DFT results

Compound  Symmetry  System  Functional  Remark  Result  observed
Ce2NiAs2 (cerium nickel arsenide)  #194  -  DFT (r2SCAN)  the magnetic order is undecided  maximum atomic magnetic moment μ_max 0.92 μ_B; magnetization 0.20 T; abs((N_↑ − N_↓)/(N_↑ + N_↓)) at E_F 78 %; FM stabilisation energy against the most favourable competing order 1 meV per magnetic atom  -
Tl2PtAs2S6  #147  -  rev-vdW-DF2  -  density 5.99 g/cm3; decomposition energy (negative if stable) 18 meV per atom  -
NaCaCl3  Imm2  -  r2SCAN+rVV10  -  mean atomic volume 26 Å^3/atom  -
CdSiN2  Pna21  -  an optimally tuned hybrid with spin-orbit coupling  -  computed E_gap 3.2 eV  -
MoSeS  P3m1  -  r2SCAN+D4  -  density 5.89 g/cm3  -
UPuBr6 (uranium plutonium bromide)  #174  -  r2SCAN+rVV10  -  heat of formation -1.9 eV/atom  -
CsRbCl2  P4/mmm  -  DD-r2SCANH with spin-orbit coupling  -  computed E_gap 8.6 eV  -
Sr(OH)2·H2O  #6  compare: structure  DFT (PBE)  -  electronic band gap at the PBE level 4.42 eV  -
FeAl3O6 (iron aluminum oxide)  #8  -  DFT (r2SCAN)  -  mean atomic volume 10 Å^3/atom  -
Cs2P3 (cesium phosphide)  #69  -  r2SCAN+rVV10  -  mean atomic volume 35 Å^3/atom  volume 35.29 Å³/atom (diffraction)
MgNi2P  Pnma  -  DFT (r2SCAN)  -  magnetization M 0.0 μ_B/atom  -
inverse Heusler Mn2NiGa  #216  -  DFT (r2SCAN)  -  maximum atomic magnetic moment μ_max 3.69 μ_B; magnetization 0.09 T; abs((N_↑ − N_↓)/(N_↑ + N_↓)) at E_F 2 %; FM stabilisation energy against the most favourable competing order -170 meV per magnetic atom  -
CsFe2O4 (cesium iron oxide)  #190  -  DFT (r2SCAN)  -  mean atomic volume 18 Å^3/atom  -
SrPtF6 (strontium platinum fluoride)  #166  -  DFT (r2SCAN)  -  heat of formation -2.6 eV/atom  -
VO(OH)2  #15  -  r2SCAN+U  -  mean atomic volume 8 Å^3/atom  -
intermetallic Nb4Hg  #166  -  DFT (r2SCAN)  -  B_0 166 GPa  -
LiCaVO4 (lithium calcium vanadium oxide)  #63  -  DFT (r2SCAN)  -  mean atomic volume 13 Å^3/atom  -
CuInP2S6  #159  -  r2SCAN+rVV10  -  density 3.42 g/cm3; decomposition energy (negative if stable) 2 meV per atom; cohesive energy (E_coh) 3.68 eV/atom  -
Ti3Fe9Si4 (titanium iron silicide)  #166  -  DFT (r2SCAN)  -  heat of formation -0.4 eV/atom  -
Rb2Ti2O5 (rubidium titanium oxide)  #12  -  r2SCAN+rVV10  -  density 3.91 g/cm3; decomposition energy (negative if stable) -2 meV per atom; cohesive energy (E_coh) 5.81 eV/atom  -
Ag6Sn5Se8  P3m1  -  DFT (PBE)  -  magnetization M 0.0 μ_B/atom  -
FeB2O4  R-3  -  r2SCAN+U  -  B_0 225 GPa  -
UAsSe  #129  -  DFT (PBE)  -  density 9.74 g/cm3; decomposition energy (negative if stable) -52 meV per atom; cohesive energy (E_coh) 4.92 eV/atom; density of states at the Fermi level 1.94 per eV per atom  density 9.831 g/cm³ (PbFCl type, X-ray diffraction)
SrBe2N2 (strontium beryllium nitride)  #140  -  r2SCAN+rVV10  -  density 3.78 g/cm3; decomposition energy (negative if stable) -121 meV per atom; cohesive energy (E_coh) 5.13 eV/atom  -
Li4Fe3VO8  Cmm2  -  r2SCAN+U  -  density 4.36 g/cm3; decomposition energy (negative if stable) 21 meV per atom  -
CdCl2-type CdBr2  #166  -  vdW-DF3-opt2  -  magnetization M 0.0 μ_B/atom  -
CoRuF6 (cobalt ruthenium fluoride)  #148  -  r2SCAN+U  -  volumetric swelling on lithium uptake 5.2 %; average Li insertion potential vs. Li metal 3.51 V; avg. E_bind of interstitial Li 3.51 eV/atom; lithium atoms accommodated per host formula unit 1; energy of the Li-filled structure relative to competing phases 68 meV per atom  -
MnH2P2O7  #15  -  r2SCAN+U  -  density 2.96 g/cm3; decomposition energy (negative if stable) -16 meV per atom  -
Na3Mn2O4 (sodium manganese oxide)  #5  -  DFT (r2SCAN)  -  mean atomic volume 13 Å^3/atom  -
tetragonal LiYO2  -  -  DFT (r2SCAN)  -  computed minimum direct energy gap 5.04 eV  -
Na2Pt3S4 (sodium platinum sulfide)  #166  -  hybrid DFT (HSE06)  -  mean atomic volume 24 Å^3/atom  -
Tm3Pd4Ge4 (thulium palladium germanide)  #71  -  DFT (PBE)  4f moments left out  magnetization M 0.0 μ_B/atom  -